First-principles data

1. M'-LuTaO4 (P2/c): r2SCAN+rVV10 net magnetization 0.0 Bohr magnetons per atom
2. MnGe (P4/mmm): r2SCAN meta-GGA formation energy from the elements 0.0 eV atom⁻¹
3. Ni3(OH)2F4 (Pmn21): r2SCAN+U max. AM spin splitting 0.13 eV, average AM spin splitting 0.025 eV, energy of the lowest non-altermagnetic order relative to the lowest altermagnetic order 6.3 meV per magnetic atom
4. CoTi3B2 (Amm2, orthorhombic): GGA-PBE net magnetization 0.0 Bohr magnetons per atom
5. CsPbBiBr6 (P21), gap: HSE06, wavelength: 589, thickness: 500: an independent-particle absorption spectrum (r2SCAN+rVV10, shifted to HSE06's gap) Abbe coefficient 14.1
6. TbN (Fm-3m): GGA-PBE V/N 15 A^3/atom [lab value: volume = 15.01 Å³/atom (diffraction)]
7. Rb2Be2O3 (Pnma): r2SCAN+rVV10 net magnetization 0.0 Bohr magnetons per atom
8. RuW5Ti2 (P4/mmm, tetragonal): r2SCAN meta-GGA formation energy from the elements -0.2 eV atom⁻¹
9. WMnZnBr7 (C222_1, orthorhombic): r2SCAN+U+rVV10 largest site-resolved magnetic moment 4.53 μB, spontaneous magnetization 0.00 T
10. Al2SrS4 (I-4, tetragonal): HSE06 hybrid DFT V/N 25 A^3/atom
11. Li2BaCdAs2 (Pmc21): HSE06 hybrid DFT computed smallest valence-to-conduction band separation at the same k-point 1.06 eV
12. Ba2YbSbO6 (Fm-3m): PBEsol with Hubbard-I f levels DFT+Hubbard-I bandgap, when zero or bounded by a 4f state 3.9 eV